- MnCoNi10 (space group C2/m): r2SCAN net spin moment 1.06 μB/atom
- CrAlSe3 (space group Cmc21): rVV10 net spin moment 0.60 μB/atom
- FePd (iron palladium) (space group I4_1/amd), +1% biaxial strain in (001), no Poisson relaxation: LAK net spin moment 1.75 μB/atom; vs experiment: unstrained FePd (alloy, Fm-3m): saturation moment per atom 1.685 μB (magnetic induction)
- ZrVRu2 (space group P4/mmm): AM05 net spin moment 0.16 μB/atom
- CeSH (space group P63/mmc): WC net spin moment 0.31 μB/atom
- AgCoPd2As2 (space group P-4m2): r2SCAN net spin moment 0.26 μB/atom
- MnRu2Bi (space group Fm-3m): optB86b-vdW+SOC net spin moment 1.01 μB/atom
- Pd2NiGa (space group P4/mmm): HSE06 net spin moment 0.28 μB/atom
- awaruite (Ni3Fe), uniaxial strain ∥ [110]: -3%: PBEsol net spin moment 1.17 μB/atom; vs experiment: unstrained Ni3Fe (Cu3Au type, Pm-3m): saturation moment per atom 1.2 μB (ordered, approximate)
- L12 Mn3Pt (space group Pm-3m): r2SCAN net spin moment 3.07 μB/atom
- Y3Co2Pd (space group P4/mmm): PBEsol+SOC net spin moment 0.18 μB/atom
- MnRhPtSn (space group F-43m): r2SCAN net spin moment 1.17 μB/atom
- Sc3Co2Ga (space group P4/mmm), uniaxial strain ∥ [001]: -2.4%: PBEsol net spin moment 0.12 μB/atom
- CuNiO2 (space group C2/m), biaxial ε∥ = +1%, (001) plane: r2SCAN (remark: doubtful) net spin moment 0.25 μB/atom
- MnGa (space group Pm-3m): WC net spin moment 1.43 μB/atom
- NiCN2 (nickel carbodiimide) (space group P-6m2), at 4 GPa: LDA+U net spin moment 0.00 μB/atom